r2SCAN run on Co3Fe13 (space group P4/mmm, no. 123), neutral Fe vacancy (VFe) (site 1 of 4), Fe-rich environment, 32 atoms per supercell finished: defect formation energy = 2.2 eV
PBEsol run on Pt6YB2 (space group P-31m, no. 162), Ga substitutional on B (GaB), 1 in every 6 substituted finished: substitution energy = 1.6 eV
HISS run on Ba5Ta4O15 (space group P-3m1), Na substituting for Ba (site 1 of 3), 1 in 5 (remark: doubtful: the k-mesh, or the interpolation on it, may be too coarse) finished: calculated widest gap near the Fermi level = 4.740 eV [measured: undoped Ba5Ta4O15 (P-3m1): band gap 3.98 eV (powder, UV-vis diffuse reflectance)]
r2SCAN run on ZrLaAs (space group P4/nmm, no. 129), (1 0 0) surface plane, 10.4 Å thick film finished: work function = 3.2 eV
HSE06 run on InTe, sheet finished: electron affinity = 3.7 eV
PET-OMat-S (machine-learned potential) run on Mo8NbTa2 (space group C2/m, no. 12), (0 0 1) surface plane, 6.8 Å thick film finished: surface energy = 3.1 J/m²
HSE06 run on ZrGeO4 (space group I41/a), Si substituting for Ge, 10% Si finished: calculated widest gap near the Fermi level = 5.784 eV, calculated gap between filled and empty levels = 5.784 eV
MACE-MPA-0 (machine-learned potential) run on NiRu2GeSi2 (space group P4/mmm, no. 123) finished: elastic constant C44 = 49.45 GPa, Poisson's ratio (Hill average) = 0.378, longitudinal speed of sound in a polycrystal = 6.054 km/s, transverse speed of sound in a polycrystal = 2.682 km/s, elastic Debye temperature = 388.0 K
LDA run on Bi2MnSc6 (space group P-62m, no. 189), Si substitutional on Bi (SiBi), x_Si = 25% finished: density of states within about 0.4 eV of the Fermi level = 0.947 states/eV per atom, spin polarisation near the Fermi level = -2.09 %, net spin moment of the cell = 0.259 μB, largest spin moment on one atom = 0.548 μB
r2SCAN run on germanium ditelluride (space group I-42d, no. 122), (1 1 0) surface plane, 16.4 Å thick film finished: calculated smallest direct gap = 0.452 eV
PBEsol run on diaboleite (H4Pb2CuO4Cl2), S substitutional on Cl (SCl) (1-fold site), 1 in every 4 substituted (remark: doubtful) finished: calculated widest gap near the Fermi level = 1.213 eV
r2SCAN run on Pd2Ni2FeZr (space group Imm2, no. 44) finished: mean distance from Pd to its 6 nearest neighbours = 2.520 Å
PBEsol run on PtNi3Co2Cr2 (space group Fmmm, no. 69) (remark: doubtful) finished: net moment = 0.3 μB per atom
SevenNet-l3i5 (machine-learned potential) run on In4CuPt2 (space group R-3m, no. 166), Pd substitutional on Pt (PdPt), 1 in every 8 substituted finished: substitution energy = 0.2 eV
PET-OMAD-S (machine-learned potential) run on ordered In1.5Al0.5NAs (space group Cm, no. 8), Ge substitutional on In (GeIn) (next to 1 N), 1 in every 12 substituted finished: substitution energy = -0.5 eV
MACE-MPA-0 (machine-learned potential) run on Rh2SrAs2 (space group P21/c, no. 14) finished: volume = 21 Å³ per atom